First-principles data

Calculations on trigonal ordered CuIn0.5Ga0.5O2 (P-3m1) (pressure: 3 GPa) with HSEsol yield a theoretical smallest direct gap of 3.040 eV.
With PET-MAD-S 1.6 (machine-learned potential), we obtain for simple cubic Si a volume of 15.7 Å³ per atom. Experimentally, Si (Fd-3m) has a volume of 20.02 Å³/atom (diffraction).
With MACE-MPA-0 (machine-learned potential), we obtain for Ti4NbN5 (I4/mmm) a formation energy of -1.61 eV per atom.
With DFT (PBEsol), we obtain for Li2PbGeS4 (I-4) (-3% biaxial strain in the (001) plane, other dimensions held) a mean distance to the nearest neighbour of 2.338 Å, a shortest distance from Li to its first shell of neighbours of 2.373 Å and a longest distance from Li to its first shell of neighbours of 2.465 Å.
With DFT-LDA, we obtain for NiAs-type CrTe a magnetic moment of 1.88 μB per atom. Measurements on it find a saturation moment per atom of 1.2 μB (extrapolated to 0 K).
Calculations on monoclinic Fe4V2O9 (P2_1/c) with PBE+U yield a volume of 11.7 Å³ per atom.
Calculations on Lu6ZnPbC2 (P4/mmm) with PET-MAD-S 1.6 (machine-learned potential) yield a lowest optical phonon at the zone centre (negative if imaginary) of 60.79 cm⁻¹.
Calculations on tetragonal Cu2HgSiSe4 (I-4) with PBE+D3(BJ) yield a theoretical band gap of 0.16 eV.
With DFT (PBEsol), we obtain for triclinic ordered Si1.5Sn0.25Ge0.25C (P1) (biaxial ε∥ = +0.5%, (001) plane) (remark: doubtful: it relaxed to a cell whose proportions differ from the given one's by over 8%) a density of states within about 0.4 eV of the Fermi level of 0.204 states/eV per atom, an energy relative to the unstrained cell of 0.578 meV/atom and a mean in-plane stress, positive in tension of 1.337 GPa.
With r2SCAN meta-GGA, we obtain for MgTiO3 (Pm-3m) a volume of 11.1 Å³ per atom. Measurements on MgTiO3 (R-3) find a volume of 10.26 Å³/atom (diffraction).
With DFT (PBEsol), we obtain for Ni an elastic constant C12 of 184.1 GPa, an elastic constant C44 of 147.6 GPa, a largest spin moment on one atom of 0.616 μB, a Poisson's ratio (Hill average) of 0.298, a longitudinal speed of sound in a polycrystal of 6.258 km/s and a transverse speed of sound in a polycrystal of 3.355 km/s. In the lab, Ni (Fm-3m) shows a C12 of 147 GPa (fcc, single crystal), a C44 of 125 GPa (single crystal, 300 K), an ordered moment of 0.6 μB (for Ni, reduced to saturation at 0 K), a Poisson's ratio of 0.31 (fcc), a longitudinal speed of sound of 5814 m/s (293 K, unmagnetized, hard) and a transverse speed of sound of 2.96 km/s (293 K, isotropic solid).
Calculations on rhombohedral CuAlNI (R3m) with DFT (PBEsol) yield a formation energy of 0.19 eV per atom.
Calculations on tetragonal ZrSe2 (P4_2/nmc) with GW (G0W0@LDA) yield a theoretical smallest direct gap of 0.767 eV. When ZrSe2 (P-3m1) is measured, the smallest direct gap is 1.61 eV.
Calculations on tetragonal In2GaAs3 (I-4m2) (in the unit cell of In2GaSb3) with r2SCAN meta-GGA (remark: without LO-TO splitting) yield a highest zone-center phonon of 188 cm⁻¹.
Calculations on tetragonal AgO (P4_2/mmc) with DFT (PBEsol) yield a volume of 14.3 Å³ per atom. Experiment gives AgO (C2/c) a volume of 13.33 Å³/atom (diffraction).
Calculations on rhombohedral ordered Cd0.5Zn0.5Se (R3m) with rev-vdW-DF2 yield a formation energy of -0.61 eV per atom.
With MACE-MPA-0 (machine-learned potential), we obtain for fluorite-type CoSi2 (uniaxially strained by +3% along [110], zero transverse strain) (remark: without LO-TO splitting) a highest zone-center phonon of 308 cm⁻¹.
With GW (G0W0@PBE), we obtain for hexagonal ordered W0.5Mo0.5S2 (P-6m2) a theoretical band gap of 1.26 eV. In the lab, W0.5Mo0.5S2 (alloy, P63/mmc) shows a band gap of 1.4 eV (photoluminescence at ambient conditions).
Calculations on monoclinic ordered Sn0.25Ge0.75S (Pm) with rev-vdW-DF2 yield a volume of 21.8 Å³ per atom.
Calculations on monoclinic ordered Ge1.5Si1.5N4 (C2) (-0.5% strain applied along the [100] axis) with PBEsol+D3(BJ) yield a theoretical smallest direct gap of 2.934 eV.
Calculations on hexagonal SiC (P-6m2) (uniaxially strained by +2% along [1-100], zero transverse strain) with GFN1-xTB (tight binding) (remark: doubtful) yield an electron effective mass of 0.85 electron masses. In experiments on unstrained SiC (6H, P63mc), the electron mass is 0.61 m_e.
With PET-OMat-S (machine-learned potential), we obtain for tetragonal ScAuGe (P4_2/mmc) an energy relative to the F-43m order of 292.3 meV/atom.
Calculations on oldhamite (CaS) (pressure: 0.5 GPa) with DFT (PBE) yield a hole mass (harmonic mean over directions) of 0.503 m_e.
With DFT (PBE), we obtain for GaHg (P213) a volume of 23.3 Å³ per atom.
Calculations on tetragonal Nb4TiN5 (I4/mmm) with DFT-LDA yield a density of states within about 0.2 eV of the Fermi level of 0.465 states/eV per atom.
Calculations on orthorhombic CoCu3 (Cmmm) with DFT (PBE) (remark: doubtful: it includes the strain energy of another functional's geometry) yield a formation energy of 0.13 eV per atom.
With rev-vdW-DF2, we obtain for cubic GeSe (F-43m) a density of 4.014 g/cm³, a mean distance to the nearest neighbour of 2.731 Å, a lattice constant a of 6.307 Å and a shortest distance from Ge to another atom of 2.731 Å. Experimentally, GeSe (Pnma) has a density of 5.6 g/cm³.
With GFN1-xTB (tight binding), we obtain for 2H-WSe2 (P63/mmc) (+2% uniaxial strain along [11-20]) (remark: without LO-TO splitting) a highest zone-center phonon of 307 cm⁻¹. Experiment gives unstrained WSe2 (P63/mmc) a highest zone-centre phonon of 310 cm⁻¹ (resonant Raman scattering).
With r2SCAN meta-GGA, we obtain for orthorhombic NaTa2O5 (Cmmm) a volume of 12.2 Å³ per atom.
With r2SCAN meta-GGA, we obtain for HfSnTe2Se2 (C2) (+0.75% uniaxial strain along [100]) a lattice constant a of 8.938 Å, a lattice constant b of 11.10 Å, a lattice constant c of 6.240 Å, a density of 5.320 g/cm³, a mean distance to the nearest neighbour of 2.600 Å and a shortest distance from Hf to its first shell of neighbours of 2.510 Å.
Calculations on orthorhombic ordered Ta0.5Nb0.5N (Imm2) with DFT (PBEsol) yield a longest distance from Nb to its first shell of neighbours of 2.258 Å.
With DFT (PBEsol), we obtain for cubic CsSnCl3 (Pm-3m) a bulk modulus of 26 GPa.